Computed values

Q: What does HSE06 give for BaTe (Pm3̄m, cubic)?
A: The computed band gap is 1.5 eV.

Q: What does LDA give for the NiTaGe(010) surface (Pnma, orthorhombic) (5.6 Å thick)?
A: The computed band gap is 0.0 eV.

Task: estimate the rev-vdW-DF2 result for the ordered In₀.₅Ga₀.₅Sb(010) surface (Pmc2₁, orthorhombic) (7.7 Å thick).
Answer: computed band gap 0.4 eV
Experimentally, bulk In0.5Ga0.5Sb (alloy, F-43m) has a band gap of 0.34 eV.

Q: What does optPBE-vdW give for RhSr₂BaO₅ (Immm, orthorhombic)?
A: The computed band gap is 0.0 eV.

Task: estimate the DD-PBE0 result for RhLiTlKF₆ (F4̄3m, cubic).
Answer: computed band gap 5.4 eV

Task: estimate the HSE06 result for the VO₂(100) surface (P1̄, triclinic) (13.8 Å thick).
Answer: computed band gap 1.7 eV
In experiments on bulk VO2 (P-1), the band gap is 0.6 eV (infrared micro-reflectance and micro-ellipsometry).

Task: estimate the HISS result for Al₂FeMn (I4̄m2, tetragonal).
Answer: computed band gap 0.0 eV

Q: What does HISS+SOC give for AsNbO4 (P-1)?
A: The computed band gap is 4.6 eV.

Task: estimate the HSE06+D3(BJ) result for Al₂TeSeS₃ (Cm, monoclinic).
Answer: computed band gap 1.7 eV

Task: estimate the r2SCAN result for the MnYCsBr₆(112̄0) surface (P312, trigonal) (3.5 Å thick).
Answer: computed band gap 3.2 eV

Task: estimate the r2SCAN result for the TiK₂F₅(100) surface (Immm, orthorhombic) (9.9 Å thick) (remark: doubtful).
Answer: computed band gap 0.3 eV

Task: estimate the r2SCAN+SOC result for In₃ZnSr (Fmm2, orthorhombic).
Answer: computed band gap 0.0 eV

Task: estimate the PBEsol result for the PdRuAs(110) surface (F4̄3m, cubic) (12.1 Å thick).
Answer: computed band gap 0.0 eV

Task: estimate the HSE06 result for the Ti₃C₂N(010) surface (Immm, orthorhombic) (6.4 Å thick).
Answer: computed band gap 0.0 eV

Task: estimate the r2SCAN+rVV10 result for the In₃Ru(100) surface (P4₂/mnm, tetragonal) (17.5 Å thick).
Answer: computed band gap 0.0 eV

Q: What does PBEsol+D3 give for the ordered ZnS₀.₈Te₀.₂(100) surface (I4̄, tetragonal) (17.4 Å thick)?
A: The computed band gap is 1.5 eV.

Task: estimate the HISS result for the Ba₃NF₃(010) surface (P2₁/m, monoclinic) (10.0 Å thick).
Answer: computed band gap 1.8 eV

Task: estimate the HSEsol result for ordered WSnTe₂.₅S₁.₅ (P1, triclinic).
Answer: computed band gap 0.0 eV

Q: What does HSE06 give for the ordered Sn₀.₂₅Si₀.₇₅(010) surface (Imm2, orthorhombic) (slab thickness 6.6 Å, H-passivated)?
A: The computed band gap is 1.3 eV.

Q: What does HISS give for the ordered Ga₀.₆Al₀.₄P₀.₈Sb₀.₂(010) surface (Imm2, orthorhombic) (5.9 Å thick)?
A: The computed band gap is 0.0 eV.

Q: What does HSE06 give for the Ni₂PdPt(112̄0) surface (R3̄m, rhombohedral) (6.7 Å thick)?
A: The computed band gap is 0.0 eV.

Q: What does HSEsol give for a (110)-cut slab of ZnW₂Ti₃ (t ≈ 9 Å, outermost Ti atoms replaced with Zr)?
A: The computed band gap is 0.0 eV.

Q: What does HSE06 give for the CuNiCo₄(112̄0) surface (P3m1, trigonal) (3.7 Å thick)?
A: The computed band gap is 0.0 eV.

Q: What does PBEsol give for the Pd₃Np(0001) surface (P6₃/mmc, hexagonal) (21.3 Å thick)?
A: The computed band gap is 0.0 eV.

Task: estimate the HSE06 result for a (100) film of PdAg3 (about 12 Å thick ({0001} on the underlying hexagonal axes), with Au for the outermost Ag).
Answer: computed band gap 0.0 eV

Task: estimate the HSE06 result for the AlZn₂Ti₅(100) surface (I4/mmm, tetragonal) (5.9 Å thick).
Answer: computed band gap 0.0 eV

Task: estimate the LDA result for the Al₂Ca₃O₆(101) surface (I4/mmm, tetragonal) (7.2 Å thick).
Answer: computed band gap 2.9 eV

Q: What does PBEsol give for the AgSbS₂(001) surface (P2/c, monoclinic) (10.8 Å thick)?
A: The computed band gap is 1.1 eV.
Experimentally, bulk AgSbS2 (phase not stated) has a band gap of 1.73 eV.

Q: What does HISS give for the SnCuSbSe₃(010) surface (P2₁/m, monoclinic) (10.0 Å thick)?
A: The computed band gap is 1.0 eV.

Task: estimate the HSE06 result for the Ag₄CoSc₅(110) surface (P4/mmm, tetragonal) (9.2 Å thick).
Answer: computed band gap 0.0 eV

Q: What does r2SCAN+SOC give for Nb4VW3 (Cmmm)?
A: The computed band gap is 0.0 eV.

Task: estimate the HSEsol result for a sheet of ZrNbTe4 (C2/m) (2 layers).
Answer: computed band gap 0.0 eV